tetragonal CrPt4AuZn4 (P4mm, tetragonal); DFT (PBE); formation energy: -0.4 eV per atom
monoclinic Fe3VO6 (C2, monoclinic); r2SCAN+U; calculated band gap: 0.6 eV
triclinic Cs3MnO3 (P-1, triclinic); r2SCAN meta-GGA; density: 4.86 g/cm³; cohesive energy: 3.59 eV/atom
orthorhombic Ba(OH)2·H2O (Pmc2_1, orthorhombic); DFT (PBE); density: 3.47 g/cm³; cohesive energy: 4.02 eV/atom; vs measured: Ba(OH)2(H2O) (phase not stated): density 3.743 g/cm³ (powder, relative density)
rhombohedral TlNbF6 (R-3, rhombohedral); r2SCAN+rVV10; formation energy: -3.1 eV per atom
orthorhombic GdRhBi (Pnma, orthorhombic); r2SCAN meta-GGA; formation energy: -0.8 eV per atom
Fe12As5 (R32); DFT (PBE); largest atomic moment: 2.66 μB; magnetisation: 1.28 T; size of the spin polarisation at Fermi level: 39 %; lead of parallel spins over the best other order: 116 meV per magnetic atom
orthorhombic Mn5FeAl2 (Amm2, orthorhombic); r2SCAN+rVV10; largest atomic moment: 3.57 μB; magnetisation: 0.48 T; size of the spin polarisation at Fermi level: 14 %; lead of parallel spins over the best other order: -12 meV per magnetic atom
monoclinic CrP2O6 (C2, monoclinic); r2SCAN+U (remark: the magnetic order is undecided); magnetic moment: 0.4 μB per atom
Th2Co15Al2 (R-3m); r2SCAN meta-GGA; formation energy: -0.1 eV per atom
IrTeBr (P213); optB86b-vdW; volume: 22 Å³ per atom
rhombohedral Ra2FeMoO6 (R-3m, rhombohedral); r2SCAN meta-GGA (remark: the magnetic order is undecided); largest atomic moment: 3.60 μB; magnetisation: 0.33 T; size of the spin polarisation at Fermi level: 100 %; lead of parallel spins over the best other order: 0.0 meV per magnetic atom
monoclinic LaPTe (P2_1/m, monoclinic); HSE06 hybrid DFT; formation energy: -1.4 eV per atom
rhombohedral TbBO3 (R-3c, rhombohedral); r2SCAN meta-GGA (remark: 4f moments left out); magnetic moment: 0.0 μB per atom
orthorhombic K2Ni3S4 (Fddd, orthorhombic); r2SCAN meta-GGA; density: 3.39 g/cm³; energy above competing phases: -62 meV/atom; cohesive energy: 3.92 eV/atom
Mn(CN)2 (P-43m); HSE06 hybrid DFT; calculated band gap: 5.1 eV
trigonal HgSb2O6 (P-31m, trigonal); r2SCAN+rVV10; density: 7.61 g/cm³; energy above competing phases: 2 meV/atom; cohesive energy: 3.95 eV/atom
Cu(OH)F (P21/c); r2SCANh; volume: 9 Å³ per atom; vs measured: volume 9.87 Å³/atom (diffraction)
ferruccite (NaBF4) (Cmcm, orthorhombic); r2SCAN meta-GGA; shear modulus: 14 GPa
tetragonal AcNb4O6 (P4/mmm, tetragonal); r2SCAN meta-GGA; volume: 13 Å³ per atom
tetragonal Ca5Ge3H (I4/mcm, tetragonal); DFT (PBE); volume: 24 Å³ per atom
monoclinic CsBr2F (P2_1/m, monoclinic); r2SCAN+rVV10; calculated band gap: 2.7 eV
monoclinic ZnMoCl4 (C2/c, monoclinic); r2SCAN+U+rVV10; volume: 25 Å³ per atom
tetragonal RbF2 (I4/mmm, tetragonal); r2SCAN meta-GGA; magnetic moment: 0.0 μB per atom
Na(ClO4)He4 (F-43m); DD-r2SCANH; calculated band gap: 13.5 eV
rhombohedral RbLi2BO3 (R32, rhombohedral); r2SCAN meta-GGA; magnetic moment: 0.0 μB per atom
hexagonal CsNiF3, compare: structure; RPBE; band gap in RPBE: 1.69 eV
orthorhombic TlOF (Imm2, orthorhombic); r2SCAN meta-GGA; formation energy: -1.4 eV per atom
K2Mn3Br8 (R-3m); PBEsol+DMFT at 600 K, paramagnetic; largest instantaneous local moment along one axis by DMFT: 4.88 μB; paramagnet's largest lasting local moment along one axis by DMFT: 4.9 μB; gap of the paramagnet by DMFT: 4.0 eV
monoclinic LiMoF4 (P2/c, monoclinic); DFT (PBE); density: 4.44 g/cm³; energy above competing phases: 21 meV/atom; cohesive energy: 4.60 eV/atom
rhombohedral Cu3ScS3 (R-3, rhombohedral); r2SCAN meta-GGA; electronic permittivity by r2SCAN: 10.28
tetragonal CsSn2I5 (P4/mmm, tetragonal); r2SCAN+rVV10; formation energy: -0.8 eV per atom